Computed values

| Compound | Space group | Case | experiment | Theory | Remark | Result |
|---|---|---|---|---|---|---|
| CrCl2 (chromium(II) chloride) | Pnnm | - | volume 22.88 Å³/atom (diffraction) | r2SCAN+D3 | D3 may have made this false | volume 22.1 A^3/atom |
| cadmium tin phosphide chalcopyrite | - | - | formation enthalpy -89.8 kJ/mol | OFR2 | - | formation energy per atom -0.14 eV atom⁻¹ |
| rhodochrosite (MnCO3) | R-3c | - | volume 10.32 Å³/atom (diffraction) | HSE06+D3 | D3 may have made this false | volume 10.1 A^3/atom |
| rock salt sodium fluoride | Fm-3m | - | C44 28.1 GPa (295 K) | RPBE | - | elastic modulus C33 71.6 GPa; elastic modulus C44 25.6 GPa; elastic modulus C66 25.6 GPa |
| NiSc | Pm-3m | - | a = 3.171 Å (CsCl type) | LDA | - | cell length a 3.082 angstrom |
| K2Mn(SO4)2·2H2O | P-1 | structure from r2SCAN with a Hubbard U correction | - | CAM-B3LYP | - | computed minimum direct band gap 9.18 eV |
| Ge3Ru2 | P-4c2 | with r2SCAN cell and atomic positions | band gap 0.34 eV (tetragonal (high-temperature), high-temperature phase, from resistivity, resistivity vs temperature) | HSE06 with spin-orbit coupling | - | computed minimum direct band gap 0.77 eV |
| wolframite-type iron tungstate | - | - | - | PBE0 | - | computed minimum direct band gap 3.22 eV |